{"compound": "beta-GaSe", "space_group": "P63/mmc", "system": "-2.4% biaxial strain in the (0001) plane", "method": "HSE06 hybrid DFT", "calculated Eg (direct) [eV]": 2.329, "experiment": "unstrained GaSe (P63/mmc): smallest direct gap 1.97 eV (powder, diffuse reflectance)"}
{"compound": "TaMoCSn", "space_group": "Pmm2", "method": "DFT (PBEsol)", "formation energy [eV per atom]": 0.83}
{"compound": "Y2Sc5AlN8", "space_group": "P4/mmm, tetragonal", "method": "PET-MAD-S 1.6 (machine-learned potential)", "mean atomic volume [Å³/atom]": 11.9}
{"compound": "ScGa2AlN4", "space_group": "P-42m", "method": "DFT (PBEsol)", "direction-averaged hole mass mh (harmonic mean) [m_e]": 1.615, "Voigt–Reuss–Hill shear modulus [GPa]": 74.16, "Young's modulus (Voigt–Reuss–Hill average) [GPa]": 194.9, "c11 [GPa]": 238.3, "c12 [GPa]": 150.2}
{"compound": "scheelite-type BaMoO4", "method": "DFT (PBEsol)", "lowest zone-center optical phonon frequency (negative if imaginary) [cm⁻¹]": 74.14, "mean high-frequency relative permittivity": 3.679, "long-wavelength refractive index n∞ averaged over polarisation directions": 1.918, "ne − no": -0.004}
{"compound": "Be5Pd", "space_group": "F-43m, cubic", "system": "+1% biaxial strain parallel to (110), zero out-of-plane strain", "method": "DFT (PBE)", "average nearest-neighbor distance ⟨dNN⟩ [Å]": 2.246, "shortest Be nearest-neighbour distance [Å]": 2.115, "longest Be–neighbour distance in the first coordination sphere [Å]": 2.619}
{"compound": "MoReSe4", "space_group": "P-6m2, hexagonal", "system": "P = 6 GPa", "method": "PBE+rVV10L", "DOS within ~0.2 eV of EF [states/eV per atom]": 0.464}
{"compound": "In2CN", "space_group": "R-3m", "method": "MACE-MPA-0 (machine-learned potential)", "mean atomic volume [Å³/atom]": 13.5}
{"compound": "LaPt4In", "space_group": "F-43m", "method": "DFT (PBEsol)", "mean atomic volume [Å³/atom]": 18.5}
{"compound": "MnGa4", "space_group": "Im-3m, cubic", "system": "-3% uniaxial deformation along [110]", "method": "DFT (PBE)", "mean atomic volume [Å³/atom]": 17.4}
{"compound": "Al4Ga3As7", "space_group": "R3m, rhombohedral", "method": "DFT-LDA", "conduction-band effective mass [m_e]": 0.05}
{"compound": "InGaN2", "space_group": "P3m1", "method": "DFT-LDA", "mean atomic volume [Å³/atom]": 13.2}